Calculated properties

rhombohedral Bi<sub>2</sub>AgCoY<sub>2</sub> (space group No. 160), (11-20)-oriented surface, 7.0 Å thick by DFT (PBE) => E<sub>vac</sub> − E<sub>F</sub> 3.75 eV
monoclinic Cd<sub>2</sub>Ba<sub>3</sub>Sb<sub>4</sub> (space group No. 12), (010)-oriented surface, 9.9 Å thick by DFT-LDA (remark: doubtful) => E<sub>vac</sub> − E<sub>F</sub> 3.58 eV
tetragonal CrB (space group No. 141), (110)-oriented surface, 5.1 Å thick by DFT (r2SCAN) => E<sub>vac</sub> − E<sub>F</sub> 5.04 eV; vs measured: CrB (Cmcm): work function = 3.03 eV (298 K)
beta-MoTe<sub>2</sub>, nanosheet, thickness 1 layer by DFT-LDA => E<sub>vac</sub> − E<sub>F</sub> 4.70 eV; vs measured: MoTe2 (1T' (monoclinic), P21/m): work function = 4.5 eV (film, UPS)
6R-CaGe2 (space group R-3m), (11-20) surface, 8.0 Å film by DFT (PBE) (remark: doubtful) => E<sub>vac</sub> − E<sub>F</sub> 3.64 eV
tetragonal LaC<sub>2</sub>, (110)-oriented surface, 11.0 Å thick by DFT (r2SCAN) => E<sub>vac</sub> − E<sub>F</sub> 2.28 eV
orthorhombic Ta<sub>2</sub>TiSi<sub>6</sub> (space group No. 21), (001)-oriented surface, 13.2 Å thick by WC => E<sub>vac</sub> − E<sub>F</sub> 4.05 eV
trigonal Mo<sub>3</sub>TiC<sub>2</sub>N<sub>2</sub> (space group No. 164), (11-20)-oriented surface, 4.3 Å thick by DFT-LDA => E<sub>vac</sub> − E<sub>F</sub> 4.20 eV
hexagonal NbSi<sub>2</sub>, (0001)-oriented surface, 11.0 Å thick by DFT (r2SCAN) => E<sub>vac</sub> − E<sub>F</sub> 4.06 eV; vs measured: NbSi2 (P6222): work function = 4.18 eV (298 K)
orthorhombic ordered Hf<sub>0.5</sub>Ti<sub>0.5</sub>Si (space group No. 31), (100)-oriented surface, 3.7 Å thick by RPBE => E<sub>vac</sub> − E<sub>F</sub> 3.81 eV
orthorhombic AlCu<sub>2</sub>Co<sub>2</sub> (space group No. 44), (110)-oriented surface, 6.2 Å thick by rVV10 => E<sub>vac</sub> − E<sub>F</sub> 4.92 eV
AuAgSn2, (10-10) film, about 7 Å thick by PBE+D3 => E<sub>vac</sub> − E<sub>F</sub> 4.17 eV
monoclinic VFeS<sub>2</sub>Te<sub>2</sub> (space group No. 8), nanosheet, 2L by vdW-DF-C09 (remark: doubtful) => E<sub>vac</sub> − E<sub>F</sub> 4.32 eV
LaCoSi, (100) film, about 8 Å thick (on the ordered crystal's own axes) by DFT (PBEsol) => E<sub>vac</sub> − E<sub>F</sub> 3.06 eV
rhombohedral Ge<sub>2</sub>SiC (space group No. 160), (11-20)-oriented surface, 7.1 Å thick by DFT (PBEsol) => E<sub>vac</sub> − E<sub>F</sub> 4.39 eV
CoNiSi2 (space group P21), (100) surface, 4.4 Å film by DFT (PBEsol) => E<sub>vac</sub> − E<sub>F</sub> 4.81 eV
C14 HfAl2 (space group P63/mmc), (10-10) surface, 13.6 Å film by r2SCAN+D3(BJ) => E<sub>vac</sub> − E<sub>F</sub> 3.90 eV
beta-SbO2 (space group C2/c), (001) surface, 6.5 Å film by PW91 => E<sub>vac</sub> − E<sub>F</sub> 4.81 eV
orthorhombic MnAs (space group No. 62), (100)-oriented surface, 8.1 Å thick by DFT (PBE) => E<sub>vac</sub> − E<sub>F</sub> 4.76 eV
CaSi, film with its surfaces parallel to the (001) planes, roughly 10 Å in thickness, outermost Ca sites occupied by Ba by DFT (PBE) => E<sub>vac</sub> − E<sub>F</sub> 2.11 eV
hexagonal WTiN<sub>2</sub> (space group No. 187), (11-20)-oriented surface, 8.5 Å thick by DFT (PBEsol) => E<sub>vac</sub> − E<sub>F</sub> 4.34 eV
AuSn4, (001) film, about 10 Å thick by DFT (PBEsol) => E<sub>vac</sub> − E<sub>F</sub> 4.39 eV
CrSi2 (space group P6422), (0001) surface, 10.6 Å film by DFT (r2SCAN) (remark: doubtful) => E<sub>vac</sub> − E<sub>F</sub> 4.23 eV; vs measured: CrSi2 (P6222): work function = 3.78 eV
monoclinic As<sub>4</sub>P<sub>3</sub>I<sub>3</sub> (space group No. 8), nanosheet, thickness 1 layer by DFT-LDA (remark: doubtful) => E<sub>vac</sub> − E<sub>F</sub> 5.10 eV
tetragonal AlNaSi (space group No. 129), (100)-oriented surface, 16.4 Å thick by RPBE => E<sub>vac</sub> − E<sub>F</sub> 3.30 eV
TiMoCo2Si2 (space group Pmn21), (100) surface, 3.6 Å film by revPBE => E<sub>vac</sub> − E<sub>F</sub> 4.23 eV
orthorhombic ordered Hf<sub>0.5</sub>Ti<sub>0.5</sub>Ge (space group No. 38), (010)-oriented surface, 7.6 Å thick by DFT (PBE) => E<sub>vac</sub> − E<sub>F</sub> 3.87 eV
Ti2ZrCN2 (space group I4/mmm), (110) surface, 6.6 Å film by DFT (PBEsol) => E<sub>vac</sub> − E<sub>F</sub> 3.05 eV
ThCr2Si2-type Co<sub>2</sub>LaP<sub>2</sub>, (101)-oriented surface, 10.6 Å thick by DFT (PBEsol) => E<sub>vac</sub> − E<sub>F</sub> 4.50 eV
orthorhombic ordered NiGe<sub>0.5</sub>Si<sub>0.5</sub> (space group No. 26), (010)-oriented surface, 11.3 Å thick by DFT (PBEsol) => E<sub>vac</sub> − E<sub>F</sub> 4.44 eV
trigonal PtSeTe (space group No. 156), nanosheet, thickness 1 layer by rev-vdW-DF2 => E<sub>vac</sub> − E<sub>F</sub> 5.05 eV
orthorhombic NiCoSi<sub>4</sub> (space group No. 59), (100)-oriented surface, 3.8 Å thick by DFT (PBEsol) => E<sub>vac</sub> − E<sub>F</sub> 4.71 eV